Calculated properties

We ran WC on the (100) face of Zr₂WGe₂ (zirconium tungsten germanide) (P4/mbm, #127) (13.6 Å thick film) (remark: doubtful: it includes the strain energy of another functional's geometry) and found that its γ_surf is 2.5 J m⁻². We ran GGA-PBEsol on the (001) surface of CsAgTeS3 (P21/c) (12.2 Å film) and found that its ionisation energy is 4.5 eV. We ran PET-OMat-S (machine-learned potential) on a neutral Ge vacancy (V_Ge) in La₃CoGa₃Ge₂ (lanthanum cobalt gallium germanide) (P31m, #157) (supercell size: 27 atoms, reference: pure elements) and found that its E_form is 1.5 eV. We ran HSEsol on intermetallic Ti₁₁PdIr₄ (Immm, #71) (near configuration) and found that its DOS within ~0.4 eV of EF is 0.850 states/eV per atom. When substitutional Sb on the Sn site (Sb_Sn) (site 3 of 3) in Sn₃Ge₄ (tin germanide) (P1̄, #2) (1 in every 12 substituted) is calculated with GGA-PBEsol, the DOS within ~0.4 eV of EF is 0.163 states/eV per atom. When a neutral Ti vacancy (V_Ti) in Sr₂TiTaO₆ (strontium titanium tantalum oxide) (Fm3̄m, #225) (supercell size: 40 atoms, reference: pure elements) is calculated with r2SCAN meta-GGA, the E_form is 5.0 eV. We ran rev-vdW-DF2 on substitutional Al on the Sn site (Al_Sn) in Cu3Au-type Pt₃Sn (1 in every 8 substituted) and found that its energy of substitution is -1.8 eV. When the (11-20) surface of La2CuZnSi2 (P-6m2) (8.3 Å film) is calculated with r2SCAN+SOC (remark: doubtful: it includes the strain energy of another functional's geometry), the γ_surf is 1.3 J m⁻². We ran HISS on a neutral Sr vacancy (V_Sr) in Sr₂Cu₄GeP₃ (P4̄m2, #115) (simulation box of 40 atoms) and found that its DOS within ~0.4 eV of EF is 0.264 states/eV per atom. When NbWCo4 (F-43m) is calculated with RPA@PBEsol (remark: doubtful: it includes the strain energy of another functional's geometry), the energy relative to the composition-weighted average of NbCo₂ and WCo₂ in their Fd3̄m forms is 11.13 meV atom⁻¹. We ran r2SCAN meta-GGA on substitutional Cd on the Sn site (Cd_Sn) in intermetallic ZrAgZnSn (Pmmm, #47) (1 in every 8 substituted) and found that its DOS within ~0.4 eV of EF is 0.377 states/eV per atom. We ran GGA-PBEsol on intermetallic Rh₂ZnSn₄ (R3̄m, #166) and found that its volume is 20 Å³ per atom. When the (001) face of V₃SiC (Pnma, #62) (5.6 Å thick film) is calculated with HSE06 hybrid DFT, the DOS within ~0.2 eV of EF is 0.632 states/eV per atom. We ran SOGGA on substitutional P on the Ge site (P_Ge) (site 4 of 4) in ordered Sn₀.₅Ge₀.₅ (Cm, #8) (1 in every 16 substituted) and found that its DOS within ~0.4 eV of EF is 0.233 states/eV per atom. When the (101̄0) face of intermetallic Mn₂Fe₃Al₄ (P3̄m1, #164) (14.1 Å thick film) is calculated with DFT-LDA, the WF is 4.5 eV. We ran r2SCAN+SOC on a substitutional Al dopant (Al_Nb) in Nb (Im3̄m, #229) (1 in every 32 substituted) and found that its energy of substitution is -0.8 eV. When the (100) face of ordered Ga₀.₈Al₀.₂P₀.₂Sb₀.₈ (Imm2, #44) (4.2 Å thick film) is calculated with r2SCAN meta-GGA, the average nearest-neighbour interatomic distance is 2.518 Å, the film thickness t from the outermost nuclear positions is 3.374 Å and the minimum distance between any two atoms is 2.281 Å. We ran r2SCAN meta-GGA on alpha-GeTe (R3m, #160) and found that its unit-cell edge length a is 4.186 Å. Measurements on GeTe (R3m) find a = 4.165, c = 10.67 Å (rhombohedral distorted rocksalt, 309 K, hexagonal setting, neutron powder diffraction). When the (110) face of LiCaCoH₆ (lithium calcium cobalt hydride) (F4̄3m, #216) (7.1 Å thick film) is calculated with GGA-PBEsol, the electron affinity χ is 3.0 eV. When the (010) face of Hf₂N (hafnium nitride) (Pnnm, #58) (10.9 Å thick film) is calculated with optB88-vdW, the WF is 3.6 eV. When intermetallic Co₂Cu₅ (C2/m, #12) is calculated with EAM (force field), the min. optical phonon freq. at Γ (imag. as negative) is 107.6 1/cm. When the (112̄0) face of ULa₂O₆ (uranium lanthanum oxide) (P3̄m1, #164) (3.9 Å thick film) is calculated with MGGAC, the ionisation energy is 5.6 eV. When a neutral Ni vacancy (V_Ni) in intermetallic TiFeNiAl (F4̄3m, #216) (simulation box of 32 atoms) is calculated with r2SCAN+rVV10, the DOS within ~0.4 eV of EF is 0.472 states/eV per atom, the spin polarization near the Fermi level is 28.04 % and the total spin magnetic moment of the cell is 4.057 μB. When substitutional Ti on the Al site (Ti_Al) in chalcopyrite AgAlS₂ (1 in every 8 substituted) is calculated with PBEsol+SOC, the total spin magnetic moment of the cell is 0.999 μB, the maximum spin magnetic moment on a single atom is 0.803 μB and the maximum magnitude of the site-projected orbital moment is 0.031 μB. When intermetallic RuRh₄ (C2/m, #12) is calculated with TM, the DOS within ~0.4 eV of EF is 1.233 states/eV per atom. When ordered HfNiSi₁.₂₅Ge₀.₇₅ (Cm, #8) is calculated with PET-OMat-S (machine-learned potential), the bulk modulus B is 149 GPa. We ran r2SCAN meta-GGA on α-PbO2-type GeO2 (Pbcn) and found that its unit-cell edge length a is 4.310 Å, its b-axis lattice constant is 5.326 Å and its length of lattice vector c is 4.771 Å. We ran GGA-PBEsol on dolerophanite (Cu₂SO₅) and found that its ΔHf is -1.0 eV/atom. As measured, it has a formation enthalpy of -223.8 kcal/mol (single crystal, 298 K). When the (100) face of HfNi₂Si₂ (hafnium nickel silicide) (P4/nmm, #129) (7.4 Å thick film) is calculated with r2SCAN meta-GGA, the DOS within ~0.2 eV of EF is 0.548 states/eV per atom. When a free-standing 2D crystal of CuBr₂ (copper bromide) (C2/m, #12) (1 monolayer) is calculated with rev-vdW-DF2, the WF is 6.1 eV. We ran PET-MAD-S 1.6 (machine-learned potential) on intermetallic SnPb₃ (I4̄2d, #122) (remark: doubtful: the cell and its end members may not have kept one structure) and found that its enthalpy of mixing ΔH_mix with respect to pure I41/amd tin and I41/amd lead is 3.260 meV atom⁻¹. We ran r2SCAN meta-GGA on the (112̄0) face of BeZnTe₂ (beryllium zinc telluride) (P3m1, #156) (4.1 Å thick film) and found that its electron affinity χ is 2.8 eV.